- Co (space group Fm3̄m, No. 225): LDA elastic constant C12 212.4 GPa, elastic constant C44 181.5 GPa, largest spin moment on one atom 1.571 μB, Poisson's ratio (Hill average) 0.292, longitudinal speed of sound in a polycrystal 6.660 km/s, transverse speed of sound in a polycrystal 3.608 km/s; vs experiment: C12 = 160 GPa (298 K), C44 = 92 GPa (298 K), Poisson's ratio = 0.337 (β (fcc), 298 K); Co (P63/mmc): longitudinal speed of sound = 5.88 km/s (293 K), transverse speed of sound = 3.04 km/s (polycrystal); Co (cubic close-packed (fcc), nanocrystalline, Fm-3m): ordered moment = 1.8 μB (film, 21.6 nm, for Co, 300 K, SQUID magnetometry)
- fcc Ni: LDA elastic constant C12 210.8 GPa, elastic constant C44 159.6 GPa, largest spin moment on one atom 0.635 μB, Poisson's ratio (Hill average) 0.306, longitudinal speed of sound in a polycrystal 6.502 km/s, transverse speed of sound in a polycrystal 3.438 km/s; vs experiment: C12 = 147.3 GPa (fcc), C44 = 124.2 GPa (single crystal, 300 K), ordered moment = 0.62 μB (for Ni, neutron scattering), Poisson's ratio = 0.31 (polycrystal, 295 K), longitudinal speed of sound = 5.63 km/s (polycrystal, 293 K), transverse speed of sound = 3000 m/s (298 K)